DFT results

SnS in Cmc2$_1$, orthorhombic by rev-vdW-DF2 -> average volume per atom 24.7 Å³ per atom [experimental value: SnS (Pnma): volume = 24.19 Å³/atom (diffraction)]
V$_2$Co in I4/mcm, tetragonal, lattice parameters set to Ta$_2$Co values by PBEsol (remark: without LO-TO splitting) -> highest phonon wavenumber at q = 0 (without LO–TO splitting) 273 1/cm